First-principles data

MnCuN (space group P4/nmm), at 12 GPa; LAK; density of states within about 0.2 eV of the Fermi level: 0.336 states/eV per atom; spin polarisation near the Fermi level: 23.28 %; largest spin moment on one atom: 3.368 μB
Mg2ZnO3 (space group Cmcm); PBE0; theoretical band gap: 4.48 eV
Sr₂YFeO₆ (space group Fm-3m); HSE06 hybrid DFT (remark: not the ground state); volume: 12.9 Å³/atom
Zr6GaSb (space group Pm-3), on the lattice of Ta6GaSb; LAK; density of states within about 0.2 eV of the Fermi level: 1.159 states/eV per atom
InGaSb (space group P63/mmc); TM; formation energy: 0.00 eV/atom
HgTe (mercury(II) telluride) (space group F-43m); MACE-MPA-0 (machine-learned potential); volume: 37.1 Å³/atom [observed: volume = 33.85 Å³/atom (diffraction)]
MgMnPt2 (space group Pmmm); GGA-PBEsol; magnetic moment: 0.00 μB/atom
YAgO₂ (space group P2/m); GGA-PBEsol; volume: 15.1 Å³/atom
NaBO₂ (sodium metaborate) (space group I-42d); GGA-PBEsol; lowest optical phonon at the zone centre (negative if imaginary): 157.6 cm⁻¹; mean lattice thermal conductivity at 300 K: 10.08 W/(m K); lattice thermal conductivity across the c axis at 300 K: 10.47 W/(m K); lattice thermal conductivity along the c axis at 300 K: 9.305 W/(m K); mean lattice thermal conductivity at 300 K with a single isotope of each element: 10.13 W/(m K); mean electronic relative permittivity: 2.808
MoC (space group Cmcm); DFT-LDA; density of states within about 0.2 eV of the Fermi level: 0.508 states/eV per atom; mean Fermi velocity: 5.788 10⁵ m/s
La6AsP3Se2 (space group C2), +2.4% biaxial strain in the (100) plane; r2SCAN meta-GGA (remark: without LO-TO splitting); highest zone-center phonon: 250 cm-1
FeCo₄Pd (space group P2/m); r2SCAN meta-GGA; volume: 11.8 Å³/atom
SrCaZnAs2 (space group Cmc21); r2SCAN+SOC (remark: doubtful: it includes the strain energy of another functional's geometry); formation energy: -1.19 eV/atom
HfRuIrGa (space group F-43m); PET-OMAD-S (machine-learned potential); bulk modulus: 219 GPa
ZnSiN₂ (zinc silicon nitride) (space group R-3m); mBEEF; volume: 8.5 Å³/atom
Sn₇GeAs₈Se₈ (space group P2), at 3 GPa; HSE06+D3(BJ); theoretical smallest direct gap: 1.900 eV
W₃Ta₈Mo (space group Immm); AM05; density of states within about 0.4 eV of the Fermi level: 0.961 states/eV per atom
Ba₂HFBr₂ (space group P-4m2); GGA-PBEsol; theoretical smallest direct gap: 3.629 eV
ZrTi₂B₂ (space group I4/mmm); rev-vdW-DF2; density of states within about 0.2 eV of the Fermi level: 0.804 states/eV per atom
CaAg₂SiSTe₃ (space group Cm); r2SCAN meta-GGA; lowest optical phonon at the zone centre (negative if imaginary): 13.71 cm⁻¹; mean electronic relative permittivity: 7.258; long-wavelength refractive index (mean over directions): 2.694
L11 CuNi (space group R-3m); GGA-PBEsol; lowest optical phonon at the zone centre (negative if imaginary): 138.0 cm⁻¹
TaRhNiMn (space group I-4m2); HSE06 hybrid DFT (remark: doubtful: it relaxed to a cell whose proportions differ from the given one's by over 8%); magnetic moment: 0.00 μB/atom
K₃MgZnBiO₆ (space group C2); DFT-LDA (remark: doubtful: it includes the strain energy of another functional's geometry); formation energy: -1.70 eV/atom
CdZn4O5 (space group R3m); r2SCAN meta-GGA (remark: without LO-TO splitting); highest zone-center phonon: 586 cm-1